Calculated properties

As measured, FeF2 (P42/mnm) has an ordered moment of 4 μB (for Fe, 23 K).
Q: What does LDA+U give for rutile FeF2 [P42/mnm]?
A: The max. atomic spin moment ms is 3.692 μB.

Q: What does optB86b-vdW+U give for Li₂MnN₂ [P-3m1, #164] (+1.5% [1-100] uniaxial strain)?
A: The max. atomic spin moment ms is 3.319 μB.

Task: estimate the DFT (PBE) result for LuAg2FeO4 [C2/m].
Answer: max. atomic spin moment ms 3.980 μB

Q: What does PBE+U give for Eu₂SrCl₆ [P4₂/mnm, #136]?
A: The max. atomic spin moment ms is 6.740 μB.

Task: estimate the DFT (r2SCAN) result for ilmenite-type MnSnO₃ ((0001) plane strained biaxially by -2.25%, remaining dimensions unchanged).
Answer: max. atomic spin moment ms 4.506 μB, total energy per atom referenced to zero strain 17.90 meV atom⁻¹ and average in-plane stress (tensile positive) -10.74 GPa

Task: estimate the DFT (r2SCAN) result for K₂Ni₃Se₄O₁₂ [C2/m, #12].
Answer: max. atomic spin moment ms 1.690 μB

Q: What does HSEsol give for RbVFeO₆ [Imma, #74]?
A: The max. atomic spin moment ms is 2.422 μB.

Task: estimate the PW91 result for FeNbO4 [Cmmm] (remark: not the ground state).
Answer: max. atomic spin moment ms 3.859 μB

When FeP (Pnma) is measured, the ordered moment is 0.46 μB (MnP-type orthorhombic, helimagnetic, for Fe, neutron diffraction).
Q: What does PW91 give for MnP-type FeP [Pnma]?
A: The max. atomic spin moment ms is 0.599 μB.

Q: What does DFT (PBE) give for CoNiO₂ [P2/m, #10] ((010) plane strained biaxially by -3%, remaining dimensions unchanged)?
A: The max. atomic spin moment ms is 2.365 μB and the average in-plane stress (tensile positive) is -15.29 GPa.

When MnPS1.5Se1.5 (alloy, layered rhombohedral, MnPSe3 type, R-3) is measured, the ordered moment is 4.37 μB (for Mn, 15 K, neutron magnetic PDF).
Q: What does SCAN give for Mn2P2S3Se3 [R3]?
A: The max. atomic spin moment ms is 4.386 μB.

Task: estimate the r²SCAN+D3(BJ) result for TaTiV2O8 [Cm] (-3% biaxial strain in the (001) plane, other dimensions held).
Answer: max. atomic spin moment ms 1.065 μB

Q: What does DFT (PBE) give for GdScO₃ [P3m1, #156]?
A: The max. atomic spin moment ms is 6.761 μB.

Task: estimate the WC result for Hg₂Mn₃O₈ [C2/m, #12].
Answer: max. atomic spin moment ms 2.735 μB

Task: estimate the DFT (r2SCAN) result for MoVTe4 [P-6m2] (-0.75% biaxial strain in the (0001) plane).
Answer: max. atomic spin moment ms 1.196 μB

Task: estimate the DFT (r2SCAN) result for KFeAsO₄ [P2₁2₁2₁, #19].
Answer: max. atomic spin moment ms 3.620 μB

In experiments on unstrained Sr2NiMoO6 (I4/m), the ordered moment is 1.88 μB (for Ni, 20 K, neutron powder diffraction).
Q: What does hybrid DFT (HSE06) give for double perovskite Sr₂NiMoO₆ [I4/m, #87] (+3% [100] uniaxial strain)?
A: The max. atomic spin moment ms is 1.730 μB.

In experiments on Gd2Sn2O7 (Fd-3m), the ordered moment is 6 μB (pyrochlore, for Gd, 0.1 K, powder neutron diffraction).
Q: What does PBE+U give for pyrochlore Gd₂Sn₂O₇?
A: The max. atomic spin moment ms is 6.840 μB.

Task: estimate the DFT (LDA) result for FeNiO₂ [C2/m, #12] (-0.5% [010] uniaxial strain).
Answer: max. atomic spin moment ms 3.152 μB

As measured, Ni (Fm-3m) has an ordered moment of 0.6 μB (for Ni, reduced to saturation at 0 K).
Q: What does PW91 give for Ni [I4/mmm, #139]?
A: The max. atomic spin moment ms is 0.135 μB.

Task: estimate the PBE+U result for EuNi₂Bi₂ [P4/nmm, #129].
Answer: max. atomic spin moment ms 6.740 μB

Measurements on AgCrS2 (R3m) find an ordered moment of 2.66 μB (for Cr, 1.5 K, neutron powder diffraction).
Q: What does PW91 give for AgCrS₂ [R3m, #160]?
A: The max. atomic spin moment ms is 2.898 μB.

Task: estimate the PBE+U result for CuCrPbO₄ [C2/m, #12].
Answer: max. atomic spin moment ms 2.930 μB

Experimentally, unstrained MnS (α, Fm-3m) has an ordered moment of 5 μB (for Mn, 4.2 K).
Q: What does HSE03 give for MnS [P6₃/mmc, #194] (-0.8% [11-20] uniaxial strain)?
A: The max. atomic spin moment ms is 4.275 μB.

Task: estimate the PBE+U result for Mn₆CoHgO₁₂ [R-3, #148].
Answer: max. atomic spin moment ms 3.950 μB

Experimentally, LiFePO4 (olivine, Pnma) has an ordered moment of 3.93 μB (single crystal, for Fe, 10 K, single-crystal neutron diffraction).
Q: What does LDA+U give for LiFePO4 [I-4]?
A: The max. atomic spin moment ms is 3.542 μB.

Q: What does DFT (PBE) give for AsVO₄ [Cmcm, #63] (remark: doubtful)?
A: The max. atomic spin moment ms is 1.826 μB.

Task: estimate the HSEsol result for a sheet of CuF₂ (at the lattice parameters of AgF₂).
Answer: max. atomic spin moment ms 0.811 μB

Task: estimate the PBE+U result for Sr₄CrMo₂O₁₂ [P1, #1].
Answer: max. atomic spin moment ms 2.080 μB

Task: estimate the DFT (PBE) result for a sheet of CuCl₂ (uniaxial strain of -3% in the sheet plane, transverse to the shortest primitive vector).
Answer: max. atomic spin moment ms 0.058 μB, total energy per atom referenced to zero strain 1.219 meV atom⁻¹ and 2D uniaxial stress σ (positive in tension) -0.135 N/m

Q: What does DFT (PBEsol) give for cubic EuTiO₃ ((001) plane strained biaxially by +1.5%, remaining dimensions unchanged)?
A: The max. atomic spin moment ms is 6.496 μB, the total energy per atom referenced to zero strain is 6.819 meV atom⁻¹ and the average in-plane stress (tensile positive) is 6.450 GPa.

Task: estimate the DFT (PBEsol) result for Ti₃VO₈ [C2/m, #12] (ε = +3% along [010], all other strain components zero).
Answer: max. atomic spin moment ms 0.722 μB, total energy per atom referenced to zero strain 12.71 meV atom⁻¹ and uniaxial stress (tension positive) 13.16 GPa